r2SCAN predicts that the sodium neodymium oxide Na₃NdO₃ (Imma) has a mean atomic volume of 16 Å³ per atom. r2SCAN gives intermetallic LiMn₂Ir₄Ga (R3̄m) a mean atomic volume of 13 Å³ per atom. r²SCAN+rVV10 predicts that U₂CN (I4₁/amd) has a mean atomic volume of 15 Å³ per atom. r²SCAN+rVV10 gives the thallium chromium sulfide TlCrS₂ (P3̄m1) a mean atomic volume of 21 Å³ per atom. Experimentally, TlCrS2 (R3m) has a volume of 19.80 Å³/atom (diffraction). r2SCAN gives BaCd(CO₃)₂ (P2₁/m) a mean atomic volume of 13 Å³ per atom. r2SCAN gives intermetallic LaRhPtAl (Cmcm) a mean atomic volume of 20 Å³ per atom. r²SCAN+rVV10 gives CsVH3 (P4/mmm) a mean atomic volume of 16 Å³ per atom. r2SCAN gives the sodium copper iridium oxide Na₂Cu₂IrO₆ (C2/m) a mean atomic volume of 11 Å³ per atom. r2SCAN predicts that CaB₈O₇N₄ (P1) has a mean atomic volume of 10 Å³ per atom. HSE06+D3 gives Fe(OH)Cl2·H2O (P1) a mean atomic volume of 13 Å³ per atom. PBE gives the uranium iridium sulfide UIrS₃ (Pnma) a mean atomic volume of 18 Å³ per atom. r2SCAN predicts that intermetallic Hf₃Nb₇ (C2/m) (treated as non-magnetic) has a mean atomic volume of 19 Å³ per atom.